{"compound": "orthorhombic In₄PAs₂Sb", "space_group": "Amm2, orthorhombic", "method": "SevenNet-l3i5+D3(BJ) (machine-learned potential)", "remark": "without LO-TO splitting", "highest optical phonon frequency at Γ [cm^-1]": 298}
{"compound": "rhombohedral CaNd₂FeO₆", "space_group": "R3̄, rhombohedral", "method": "MACE-MPA-0 (machine-learned potential)", "remark": "without LO-TO splitting", "highest optical phonon frequency at Γ [cm^-1]": 500}
{"compound": "cubic RbBr", "space_group": "Fm3̄m, cubic", "system": "keeping the RbCl lattice", "method": "PBEsol", "remark": "without LO-TO splitting", "highest optical phonon frequency at Γ [cm^-1]": 117, "experiment": "RbBr (Fm-3m): highest zone-centre phonon 88 cm⁻¹ (film, far-infrared transmission)"}
{"compound": "TiW", "space_group": "Cmmm", "system": "+1.5% uniaxial strain along [010]", "method": "EAM (force field)", "remark": "without LO-TO splitting", "highest optical phonon frequency at Γ [cm^-1]": 284}
{"compound": "cubic AgCu₂Al", "space_group": "F4̄3m, cubic", "method": "PET-OMat-S (machine-learned potential)", "remark": "without LO-TO splitting", "highest optical phonon frequency at Γ [cm^-1]": 248}
{"compound": "monoclinic TaNbV₂O₁₀", "space_group": "Pm, monoclinic", "system": "biaxially strained by -1.2% in the (100) plane", "method": "PBEsol", "remark": "without LO-TO splitting", "highest optical phonon frequency at Γ [cm^-1]": 1002}
{"compound": "rutile NiF₂", "space_group": "P4₂/mnm, tetragonal", "method": "PBEsol", "remark": "doubtful; without LO-TO splitting", "highest optical phonon frequency at Γ [cm^-1]": 434}
{"compound": "cubic WS₃", "space_group": "Pm3̄m, cubic", "system": "biaxially strained by +1.2% in the (111) plane", "method": "rev-vdW-DF2", "remark": "without LO-TO splitting", "highest optical phonon frequency at Γ [cm^-1]": 371}
{"compound": "hexagonal Ba₂AgAuBi₂", "space_group": "P6̄m2, hexagonal", "method": "r2SCAN", "remark": "without LO-TO splitting", "highest optical phonon frequency at Γ [cm^-1]": 125}
{"compound": "trigonal ordered Mg₀.₅Cd₀.₅S", "space_group": "P3m1, trigonal", "system": "-1% uniaxial strain parallel to [11̄00]", "method": "PBE", "remark": "without LO-TO splitting", "highest optical phonon frequency at Γ [cm^-1]": 318}
{"compound": "purple plague (AuAl₂)", "method": "PET-MAD-S 1.6 (machine-learned potential)", "remark": "without LO-TO splitting", "highest optical phonon frequency at Γ [cm^-1]": 248}
{"compound": "diamond (C)", "system": "+3% biaxial strain parallel to (001), zero out-of-plane strain", "method": "LDA", "remark": "without LO-TO splitting", "highest optical phonon frequency at Γ [cm^-1]": 1270, "experiment": "unstrained C (diamond, Fd-3m): highest zone-centre phonon 1333 cm⁻¹ (single crystal, confocal micro-Raman)"}